Computed values

crystal; symmetry; system; method; remark; result; measured
Ag2Cu2SeTe; P4mm; -; DFT-PBEsol; -; "density of states within about 0.2 eV of the Fermi energy 0.132 states/eV per atom; G_VRH 12.85 GPa; E_VRH 36.70 GPa; elastic tensor component C11 115.9 GPa; elastic tensor component C12 60.65 GPa; elastic tensor component C13 73.13 GPa"; -
Sn3GeSi; R3m; -; GFN1-xTB (tight binding); -; lowest optical-branch frequency at the BZ center (negative for an imaginary mode) 21.06 1/cm; -
Ge1 Si1; Pm; -; DFT-HSE06; -; computed lowest direct band-gap energy E_dir 0.931 eV; -
Cd1 Mg1 S4 Zn2; P3m1; -; DFT-PBEsol; -; electron effective mass 0.16 m₀; -
Te1 Zn1; -; +2% biaxial strain in (111), no Poisson relaxation; bond-order (force field); -; "E_strained − E_unstrained 8.318 meV per atom; average in-plane normal stress (+ tensile, − compressive) 2.262 GPa"; -
Cd1 Mn1 Se2; Pm; (100) plane strained biaxially by +2%; DFT-PBEsol; -; electron effective mass 0.14 m₀; -
Li3 P1 S4; I-42m; -; DFT-PBE; -; electron effective mass 1.15 m₀; -
As1 In6 P5; Cm; -1% strain applied along the [001] axis; DFT-PBEsol; -; "hole eff. mass (directional harmonic avg.) 0.087 m₀; E_strained − E_unstrained 0.798 meV per atom; uniaxial stress σ (positive in tension) -0.859 GPa"; -
thortveitite-type Cd2V2O7; -; (001) plane strained biaxially by -3.6%; PET-MAD-S 1.6 (machine-learned potential); -; "E_strained − E_unstrained 10.15 meV per atom; average in-plane normal stress (+ tensile, − compressive) -3.299 GPa"; -
B20 CoSi; -; -; DFT-r2SCAN; -; formation enthalpy -0.51 eV per atom; formation enthalpy = -24 kcal/mol (FeSi type)
Bi1 C2 V1; P63mc; +2.4% biaxial strain in (0001), no Poisson relaxation; PBE+D3(BJ); without LO-TO splitting; highest-frequency Γ mode without LO–TO splitting 701 1/cm; -
Zr4PtZn; C2/m; +2% biaxial strain in the (001) plane; DFT-PBEsol; -; "density of states within about 0.2 eV of the Fermi energy 0.753 states/eV per atom; E_strained − E_unstrained 9.889 meV per atom; average in-plane normal stress (+ tensile, − compressive) 3.899 GPa"; -
C1 Ge1 Sn1; P3m1; -; DFT-PBEsol; -; DOS at the Fermi level 0.321 states/eV per atom; -
Nb2 O5; I4/mmm; -; DFT-PBEsol; -; cell volume per atom 18.7 Å³ per atom; Nb2 O5 (C2/c): volume = 11.91 Å³/atom (diffraction)
Bi2 Sb4 Se3 Te6; -; two-dimensional crystal, biaxially strained in plane by +1%; DFT-HSE06; -; computed lowest direct band-gap energy E_dir 1.217 eV; -
tetragonal perovskite SrZrO3; -; -; DFT-PBE; -; "D_calc 5.335 g/cm³; avg. NN distance r_NN 2.206 Å; a 5.804 Å; c 8.383 Å; shortest distance between zirconium and a neighbouring atom 2.096 Å"; density = 5.3 g/cm³ (tetragonal perovskite, 1173 K, theoretical density), a = 5.85, c = 8.295 Å (tetragonal, high-temperature form, above 900 C)
C4 Ta3 Zr1; Pmmm; -; DFT (LDA); doubtful: the k-mesh, or the interpolation on it, may be too coarse; DOS at the Fermi level 0.362 states/eV per atom; -
Ca1 O3 Ti1; P4mm; -; MACE-MPA-0+D3(BJ) (machine-learned potential); doubtful: it relaxed to a cell whose proportions differ from the given one's by over 8%; lowest optical-branch frequency at the BZ center (negative for an imaginary mode) 124.9 1/cm; -
Co1 Pt1 Ru1 Si6; Imm2; (100) plane strained biaxially by -0.75%; DFT-PBEsol; -; cell volume per atom 14.2 Å³ per atom; -
S2 Se2 Ta1 W1; P3m1; (0001) plane strained biaxially by -0.8%; PBE+D3(BJ); -; "density of states within about 0.2 eV of the Fermi energy 0.430 states/eV per atom; E_strained − E_unstrained 2.073 meV per atom; average in-plane normal stress (+ tensile, − compressive) -2.053 GPa"; -
Ni1 O3 V1; Cmcm; -; DFT-PBEsol; doubtful; "density of states within about 0.2 eV of the Fermi energy 0.391 states/eV per atom; DOS spin polarization near E_F -99.99 %; maximum atom-resolved spin moment 1.271 Bohr magnetons"; -
Ge3Si7; Imm2; at 4 GPa; DFT-PBEsol; -; cell volume per atom 19.9 Å³ per atom; -
Al1 Mn2 Nb1; Fm-3m; -; DFT-r2SCAN; -; total magnetic moment per atom 1.02 Bohr magnetons per atom; -
Br1 Nd1 O1; Cmme; +0.75% strain applied along the [100] axis; DFT-PBEsol; -; total magnetic moment per atom 0.00 Bohr magnetons per atom; -